Simulation summary

r²SCAN run on Sc4YMg [P4/mmm] finished: lattice parameter a = 3.413 Å, unit-cell parameter c = 13.31 Å, theoretical density = 3.139 g/cm³, average nearest-neighbor distance ⟨d_NN⟩ = 3.231 Å, shortest interatomic distance = 3.164 Å
BEEF-vdW run on ScAgGa [Immm], (100) surface, 8.9 Å film finished: electronic DOS in a window of about ±0.2 eV centered on the Fermi energy = 0.834 states/eV per atom
r²SCAN run on Co2NiCu3 [P3m1], Fe substituting for Cu (site 1 of 6), 16.7% Fe (remark: doubtful) finished: spin polarisation in the vicinity of the Fermi level = -58.15 %, net spin magnetic moment per cell = 11.31 μB
r²SCAN run on cubic TiSrO3, Se dopant on a Ti site, 1 in 8 (remark: doubtful: the cell's symmetry or starting geometry may have kept it from a lower structure) finished: average distance from the impurity site to the 6 nearest atoms = 1.994 Å
HSE06 run on alpha-GaAgO2, Mo dopant on a Ga site, 1 in 7 finished: calculated largest eigenvalue gap in the neighborhood of the Fermi level = 1.108 eV, calculated HOMO-LUMO gap = 0.727 eV, net spin magnetic moment per cell = 3 μB, maximum local spin moment = 2.515 μB [observed: undoped GaAgO2 (3-layer polytype, R-3m): band gap 2.5 eV (powder, diffuse reflectance)]
SevenNet-l3i5 (machine-learned potential) run on Mo2Co3Si4 [Imm2] finished: formation energy from the elements = -0.33 eV/atom
r2SCAN+rVV10 run on NiGeP3 [Cc], (010) surface plane, 15.8 Å film finished: E_surf = 1.02 J/m^2
r²SCAN run on Mn2Ge [P-62m], (10-10) surface plane, 5.6 Å film (remark: doubtful) finished: E_surf = 1.56 J/m^2
r²SCAN run on chalcopyrite CuGaTe2 [I-42d], Se substituting for Cu, 1 in 16 finished: substitution energy E_sub = 2.11 eV
r2SCAN+D3(BJ) run on Sn2Ge2S3Se5 [Pm], sheet, 1 layer (remark: doubtful) finished: ionization potential (IP) = 6.37 eV
r2SCAN+SOC run on InZn2La2 [P4/mbm], (100) surface plane, 7.2 Å film finished: vacuum work function = 2.66 eV
AM05 run on AlAu [Pnma], Fe dopant on an Au site, 6.25% Fe finished: electronic DOS in a window of about ±0.4 eV centered on the Fermi energy = 0.281 states/eV per atom, spin polarisation in the vicinity of the Fermi level = -16.74 %, maximum local spin moment = 1.515 μB